Task: estimate the DFT (PBEsol) result for PtS (P4₂/m, no. 84) (+2% biaxial strain in the (100) plane, other dimensions held).
Answer: direction-averaged in-plane stress σ_ip (positive for tension) 6.760 GPa

Q: What does DFT-LDA give for Zn₂SnHfO₆ (R3, no. 146) (remark: doubtful)?
A: The harmonic mean of the directional hole effective masses is 4.666 m₀.

Q: What does r2SCAN meta-GGA give for CeFeGa₂ (Cmcm, no. 63)?
A: The crystal density is 7.750 g/cm³, the mean nearest-neighbor separation is 2.540 angstrom, the unit cell dimension a is 3.731 angstrom, the b-axis length is 18.80 angstrom, the lattice parameter c is 4.097 angstrom and the avg. 1NN shell distance (Ga site) is 2.499 angstrom.

Q: What does r2SCAN+D3(BJ) give for C₄H₆N₂S₂Sn (Pmmn, no. 59) (at 1 GPa)?
A: The electron effective mass m* is 1.01 m₀.

Task: estimate the DFT (PBEsol) result for hexagonal ZnTe (P6₃mc, no. 186) (+3% biaxial strain in the (11-20) plane).
Answer: electron effective mass m* 0.08 m₀
In experiments on unstrained ZnTe (F-43m), the electron mass is 0.12 m_e (average weighted mass).

Q: What does rev-vdW-DF2 give for Zr₄SnTe₁₀ (C2/m, no. 12)?
A: The ΔE_f is -0.73 eV atom⁻¹.

Q: What does HSE06 hybrid DFT give for MgSnHfO₄ (Imma, no. 74)?
A: The calculated lowest direct bandgap is 2.388 eV.

Task: estimate the PET-OMat-S (machine-learned potential) result for Cu₄GeTe₅ (R3̄m, no. 166).
Answer: ΔE_f 0.01 eV atom⁻¹

Q: What does HSE06 hybrid DFT give for K2Ti4O9 (C2/m) (remark: doubtful)?
A: The harmonic mean of the directional hole effective masses is 4.783 m₀.

Q: What does HSE06 hybrid DFT give for FePdS₂ (P6̄m2, no. 187)?
A: The magnetic moment per atom is 0.70 μB per atom.

Q: What does r2SCAN meta-GGA give for K₂BaIrO₅ (Immm, no. 71) (+1% biaxial strain in the (001) plane, other dimensions held)?
A: The DOS within ~0.2 eV of E_F is 0.719 states/eV per atom, the strain energy E_s is 1.954 meV/atom and the direction-averaged in-plane stress σ_ip (positive for tension) is 2.234 GPa.

Q: What does r2SCAN meta-GGA give for Sr₂BiSbO₄BrCl (Pm, no. 6)?
A: The electron effective mass m* is 0.91 m₀.

Q: What does HSE06 hybrid DFT give for Cd₃Zn₃Se₅Te (P3m1, no. 156) (-0.8% biaxial strain in the (0001) plane)?
A: The unit cell dimension a is 4.199 angstrom, the lattice parameter c is 21.01 angstrom, the crystal density is 5.465 g/cm³, the mean nearest-neighbor separation is 2.537 angstrom, the shortest Se–neighbor distance in the first coordination shell is 2.458 angstrom and the longest Se–neighbour distance in the first coordination sphere is 2.654 angstrom.

Task: estimate the DD-RSH-CAM result for C20H12N4S4 (C2/c) (at 2 GPa).
Answer: calculated energy gap 2.35 eV

Q: What does DFT-LDA give for Fe3AlN4 (R3m) (-1.2% biaxial strain in the (0001) plane)?
A: The DOS within ~0.2 eV of E_F is 0.672 states/eV per atom and the largest local magnetic moment (spin contribution) is 0.000 Bohr magnetons.

Task: estimate the r2SCAN meta-GGA result for Ca₄Al₂Ge₂AsP (Pm, no. 6) (remark: doubtful: the gap is so narrow that the bands may be inverted).
Answer: harmonic mean of the directional hole effective masses 0.242 m₀

Q: What does r2SCAN meta-GGA give for SnSeO (P31) (+0.5% biaxial strain in the (0001) plane)?
A: The harmonic mean of the directional hole effective masses is 1.377 m₀, the strain energy E_s is 0.048 meV/atom and the direction-averaged in-plane stress σ_ip (positive for tension) is 0.171 GPa.

Q: What does Stillinger-Weber (force field) give for 6H-ZnS (+3% uniaxial strain along [11-20])?
A: The cell volume per atom is 19.9 Å3/atom.
As measured, unstrained ZnS (10-layer polytype, P63mc) has a volume of 19.76 Å³/atom (diffraction).

Q: What does PET-OMat-S (machine-learned potential) give for Ni₃Ir₂PtCu₉ (Cm, no. 8)?
A: The cell volume per atom is 12.5 Å3/atom.

Task: estimate the HISS result for BaAg₂SiS₃Se (Cmm2, no. 35).
Answer: calculated energy gap 2.31 eV

Task: estimate the AM05 result for MgLaNi₂As₂ (P3̄m1, no. 164) (remark: doubtful: it includes the strain energy of another functional's geometry).
Answer: ΔE_f -0.80 eV atom⁻¹

Task: estimate the r2SCAN meta-GGA result for Sc₂Ir₃PdSi₄ (P4̄m2, no. 115).
Answer: min. optical phonon freq. at Γ (imag. as negative) 58.61 1/cm

Task: estimate the MACE-MPA-0 (machine-learned potential) result for Ir₂PbGa₂ (P6₃/mmc, no. 194).
Answer: min. optical phonon freq. at Γ (imag. as negative) 45.99 1/cm

Task: estimate the BLYP result for La₅Si₂O₁₂ (C2/m, no. 12) (remark: doubtful: it includes the strain energy of another functional's geometry).
Answer: ΔE_f -3.27 eV atom⁻¹